Computed values

Formula	Space group	Case	Theory	Remark	Result	measured
trigonal TiAsCl	P3m1	under biaxial strain of -0.5% in the (0001) plane	PET-OMAD-S+D3(BJ) (machine-learned potential)	-	lowest q = 0 optical phonon frequency ν_opt (minus sign if imaginary) 159.5 cm-1	-
hexagonal ferrous telluride (FeTe)	P6_3/mmc	-	PBE	not the ground state; doubtful	theoretical density 7.731 g/cm^3; average nearest-neighbor distance 2.714 Å; unit cell dimension a 4.020 Å; c-axis length 5.630 Å; mean distance d_avg of the 8 nearest atoms from the Fe site 2.740 Å	a = 3.8, c = 5.651 Å (NiAs type, 298 K); FeTe (tetragonal, P4/nmm): density = 6.8 g/cm³ (298 K)
trigonal ordered Hf0.5Zr0.5S2	P-3m1	-	GLLB-SC	-	effective mass of electrons 0.66 m_0	-
zinc-blende indium monophosphide	F-43m	uniaxially strained by +2% along [111]	GFN1-xTB (tight binding)	-	lowest q = 0 optical phonon frequency ν_opt (minus sign if imaginary) 324.4 cm-1	-
cubic hafnium(IV) silicate (HfSiO4)	F-43m	under biaxial strain of -2.4% in the (001) plane	PBE	without LO-TO splitting	top zone-centre optical mode 1072 cm-1	unstrained HfSiO4 (I41/amd): highest zone-centre phonon = 1018 cm⁻¹ (Raman spectroscopy)
rutile germanium(IV) oxide	P4_2/mnm	strained +4.5% in shear between [100] and [001]	PBEsol	-	lowest q = 0 optical phonon frequency ν_opt (minus sign if imaginary) 148.5 cm-1; mean electronic dielectric constant ε∞ 4.408; directionally averaged long-wavelength refractive index 2.099	unstrained GeO2 (P42/mnm): electronic permittivity = 4.4 (along c); unstrained GeO2 (tetragonal, rutile, P42/mnm): refractive index = 2.05
tetragonal Th2SbN2	I4/mmm	-3% biaxial strain in (001), no Poisson relaxation	r2SCAN	-	lowest q = 0 optical phonon frequency ν_opt (minus sign if imaginary) 78.41 cm-1	-
trigonal MoSi2C3	P3m1	-	r2SCAN	doubtful: it includes the strain energy of another functional's geometry	heat of formation 0.04 eV atom⁻¹	-